Simulation summary

Mn2FeSi in F-43m | r²SCAN | bulk modulus B<sub>0</sub> 136 GPa
TiTa2VC4 in I4/mmm | r²SCAN | bulk modulus B<sub>0</sub> 300 GPa
trigonal CdO<sub>6</sub>PbTi<sub>2</sub> in P-3, No. 147 | r²SCAN | bulk modulus B<sub>0</sub> 43 GPa
tetragonal BaNi<sub>2</sub>P<sub>2</sub> in I4/mmm, No. 139 | r²SCAN | bulk modulus B<sub>0</sub> 81 GPa
CaWO4 in P2/c | r²SCAN | bulk modulus B<sub>0</sub> 84 GPa [measured: CaWO4 (I41/a): bulk modulus 78 GPa]
Heusler LuPd<sub>2</sub>Sn | r²SCAN | bulk modulus B<sub>0</sub> 128 GPa
orthorhombic As<sub>2</sub>AuRb in Cmce, No. 64 | r2SCAN+rVV10 | bulk modulus B<sub>0</sub> 28 GPa
orthorhombic As<sub>2</sub>O<sub>3</sub> (arsenic(III) oxide) in Fdd2, No. 43 | r2SCAN+rVV10 | bulk modulus B<sub>0</sub> 18 GPa [measured: As2O3 (P21/c): bulk modulus 21 GPa (synchrotron powder diffraction in helium to 30 GPa)]
cubic OsV in Pm-3m, No. 221 | GGA-PBE | bulk modulus B<sub>0</sub> 286 GPa
hexagonal V<sub>2</sub>P (divanadium phosphide) in P-62m, No. 189 | r²SCAN | bulk modulus B<sub>0</sub> 221 GPa
Ag2MnSe2 in P-3m1 | r2SCAN+rVV10 | bulk modulus B<sub>0</sub> 73 GPa
rock-salt LuBi in Fm-3m | GGA-PBE | bulk modulus B<sub>0</sub> 55 GPa
orthorhombic EuB<sub>2</sub>O<sub>4</sub> (europium(II) metaborate) in Fdd2, No. 43 | r²SCAN | bulk modulus B<sub>0</sub> 76 GPa
tetragonal Ru<sub>2</sub>Si<sub>2</sub>Sr in I4/mmm, No. 139, spin polarisation off | GGA-PBE | bulk modulus B<sub>0</sub> 76 GPa
tetragonal BCaNNi in P4/nmm, No. 129 | r²SCAN | bulk modulus B<sub>0</sub> 139 GPa
Na3AuSe2 in R-3c | r2SCAN+rVV10 | bulk modulus B<sub>0</sub> 28 GPa
orthorhombic Pt<sub>5</sub>Sn in Cmmm, No. 65 | GGA-PBE | bulk modulus B<sub>0</sub> 213 GPa
tetragonal CSb<sub>2</sub>Sc<sub>4</sub> in I4/mmm, No. 139 | r²SCAN | bulk modulus B<sub>0</sub> 84 GPa
tetragonal AgC<sub>2</sub>K in P4/mmm, No. 123 | r2SCAN+rVV10 | bulk modulus B<sub>0</sub> 35 GPa
orthorhombic InTi<sub>5</sub> in Cmmm, No. 65 | r²SCAN | bulk modulus B<sub>0</sub> 108 GPa
TiMnPdAl in F-43m | r²SCAN | bulk modulus B<sub>0</sub> 122 GPa
rhombohedral Os<sub>9</sub>Ru in R3m, No. 160 | r²SCAN | bulk modulus B<sub>0</sub> 417 GPa
rhombohedral C<sub>8</sub>K<sub>6</sub>Mg<sub>5</sub>O<sub>24</sub> in R-3, No. 148 | r2SCAN+rVV10 | bulk modulus B<sub>0</sub> 78 GPa
ω-hafnium | r²SCAN | bulk modulus B<sub>0</sub> 112 GPa [measured: Hf (hexagonal, P63/mmc): bulk modulus 110 GPa]